Simulation summary

According to DFT-LDA, an ultrathin sheet of Hf3SSe5 in R3 (2 ML) has a valence band maximum below the vacuum level of 5.8 eV.
According to DFT (PBEsol), Cd substituting for In (CdIn) (site 2 of 3) in ordered In0.5Ga0.5As in P1 (1 of 6 replaced) has a length of lattice vector a of 4.134 Å, a length of lattice vector b of 7.181 Å, a lattice parameter c of 11.06 Å, an average distance from the dopant site to its 4 nearest neighbors of 2.589 Å and a volume change per atom of -0.626 %.
In experiments on NiWO4 (P2/c), the ordered moment is 2.25 μB (single crystal, for Ni, single-crystal neutron diffraction). At the DFT-LDA level, wolframite NiWO4 (remark: not the ground state) shows a largest local spin magnetic moment μ_spin of 1.491 μ_B.
At the DFT (PBE) level, Ca2ZrRuO6 in I4/m (remark: doubtful: it includes the strain energy of another functional's geometry) shows an E_form of -2.5 eV per atom.
At the rev-vdW-DF2 level, a sheet of AgPb4O4Cl in P4/n (2 layers) shows a CBM depth below vacuum of 3.2 eV.
At the DFT-LDA level, the (110) surface of zinc-blende InSb in F-43m (11.5 Å film) (remark: doubtful: it includes the strain energy of another functional's geometry) shows a surface energy of 0.5 J/m2.
According to DFT (PBEsol), a GaAlO3(0001) slab in R-3 (17.7 Å thick film) has a valence band maximum below the vacuum level of 6.7 eV.
According to DFT (PBEsol), a GaAlS3(001) slab in C2/m (20.6 Å thick film) (remark: doubtful: it includes the strain energy of another functional's geometry) has a surface energy of 0.7 J/m2.